First-principles data

DFT-PBEsol run on ZrNbN2 (C2/m) finished: ΔH_f = -1.62 eV per atom
PET-MAD-S 1.6+D3(BJ) (machine-learned potential) run on Cd₂CsHg₂K₃Sb₄ (P2/m, monoclinic), superlattice, 2/2 stacking finished: ΔH_f = -0.48 eV per atom
MACE-MPA-0 (machine-learned potential) run on CNNb₂ (P4/nmm, tetragonal) finished: volume per atom = 11.3 Å³/atom
PBE+D3(BJ) run on InSScTe₂, 2D sheet, bilayer, 180° twist, S on top of In finished: lattice parameter a = 4.040 angstrom, ⟨d_NN⟩ = 2.750 angstrom, distance between the outermost atomic planes = 16.18 angstrom, center-to-center interlayer distance = 9.613 angstrom
DFT-r2SCAN run on TaVNbCN2 (Amm2), 1 + 1 superlattice finished: volumetric mass density = 9.288 g cm⁻³, ⟨d_NN⟩ = 2.069 angstrom, lattice parameter a = 5.649 angstrom, b-axis lattice constant = 9.026 angstrom, lattice parameter c = 5.117 angstrom, average nearest-neighbor distance around Ta (CN = 6) = 2.165 angstrom
DFT-PBE run on NbSSe, 2D sheet, 2L, θ = 180°, Se-over-hollow registry (remark: doubtful) finished: WF = 5.79 eV
SevenNet-0 (machine-learned potential) run on HgZnSTe (P3m1) finished: ΔH_f = -0.35 eV per atom
DFT-PBEsol run on cubic barium metatitanate (Pm3̄m, cubic) finished: electron band mass = 0.56 m0 [experiment: BaTiO3 (P4mm): electron mass = 6.5 m_e]
SevenNet-0 (machine-learned potential) run on CRu₃Zr (Pm3̄m, cubic) finished: ΔH_f = -0.33 eV per atom
revPBE run on ordered PdGe₀.₅Si₀.₅ (Pmn2₁, orthorhombic) finished: near-Fermi-level density of states (DOS, window half-width ≈ 0.4 eV) = 0.299 states/eV per atom
PBE0@PBE run on B2TaNbO8 (I-4m2), 1 + 1 superlattice finished: calculated band gap = 5.80 eV
DFT-HSE06 run on BiSSbTe₂, 2D sheet, bilayer, one layer rotated by 180°, Te directly above Te finished: calculated band gap = 1.00 eV
DFT-PBEsol run on Mn2Fe2CoNi (P4mm), 1 + 1 superlattice finished: spin polarisation in the vicinity of the Fermi level = 8.37 %
DFT-PBEsol run on Co₂GeNi₂Si₃ (Pm, monoclinic), superlattice, 1/1 stacking finished: near-Fermi-level density of states (DOS, window half-width ≈ 0.4 eV) = 0.383 states/eV per atom
HSE06@PBE run on SnMgSiGeN4 (Pm), 2 + 2 superlattice finished: calculated band gap = 1.65 eV
DFT-HSE06 run on BiGe₂SbSe₅, 2D sheet, bilayer, 0° twist, Se atop Se finished: ionization energy = 5.54 eV
DFT-PBE run on AlGaSb2 (P-4m2) finished: volume per atom = 30.1 Å³/atom
DFT-PBEsol run on 4H-ZnS (P63mc) finished: volume per atom = 19.2 Å³/atom [experiment: volume = 19.81 Å³/atom (4-layer polytype, diffraction)]
DFT-r2SCAN run on half-Heusler BiGdPt (remark: doubtful: it includes the strain energy of another functional's geometry) finished: ΔH_f = -1.12 eV per atom
DFT-HSE06 run on Ga2TeSe, sheet, two layers, turned 180°, Te over a hollow finished: calculated band gap = 1.60 eV
PET-OMAD-S (machine-learned potential) run on SnPbCSi (Pm), 2 + 2 superlattice finished: Voigt–Reuss–Hill shear modulus = 31.62 GPa, VRH-averaged elastic modulus E = 82.55 GPa, polycrystalline Poisson's ratio ν (Hill average) = 0.305, longitudinal acoustic velocity (polycrystalline average) = 4.063 km/s, transverse elastic wave velocity in the polycrystal = 2.151 km/s, elastic Debye temperature θ_D = 254.6 K
DFT (LDA) run on AgAl₂Cu₃Ni₂ (Pmm2, orthorhombic) finished: near-Fermi-level density of states (DOS, window half-width ≈ 0.4 eV) = 0.464 states/eV per atom
PET-MAD-S 1.6+D3(BJ) (machine-learned potential) run on AlAsGaP (Pmm2, orthorhombic), superlattice, 4/4 stacking finished: volume per atom = 21.3 Å³/atom
Stillinger-Weber (force field) run on Zn2SeTe (P3m1) finished: K_0 = 78 GPa
DFT (LDA) run on ordered Ba₀.₅Sr₀.₅Cl₂ (Pmmn, orthorhombic), superlattice, 2/2 stacking finished: K_0 = 43 GPa
DFT (LDA) run on Ge₄Ni₂PtRu (Pm, monoclinic) finished: calculated band gap = 0.00 eV
DFT-PBEsol run on ordered Ta₀.₅Nb₀.₅N (P3̄m1, trigonal) finished: near-Fermi-level density of states (DOS, window half-width ≈ 0.4 eV) = 0.189 states/eV per atom
DFT-PBEsol run on Cd₄SSe₂Te (Pmmm, orthorhombic) finished: near-Fermi-level density of states (DOS, window half-width ≈ 0.4 eV) = 0.237 states/eV per atom
PET-OMat-S (machine-learned potential) run on Al₃Au (I4/mmm, tetragonal) finished: ΔH_f = -0.11 eV per atom
DFT-PBEsol run on ferroelectric lithium metaniobate (remark: doubtful) finished: lattice parameter c = 13.81 angstrom [experiment: a = 5.15, c = 13.863 Å (ferroelectric, single crystal, hexagonal axes)]
DFT-PBEsol run on Ge₂NiPtZr₂ (P4̄m2, tetragonal), superlattice, 1/1 stacking finished: volumetric mass density = 9.011 g cm⁻³, ⟨d_NN⟩ = 2.558 angstrom, lattice parameter a = 4.214 angstrom, lattice parameter c = 6.034 angstrom, average nearest-neighbor distance around Pt (CN = 8) = 2.635 angstrom, average nearest-neighbor distance around Ni (CN = 8) = 2.549 angstrom
LAK run on ordered Al₀.₅Ga₀.₅P (P4̄m2, tetragonal), superlattice, 1/1 stacking finished: K_0 = 89 GPa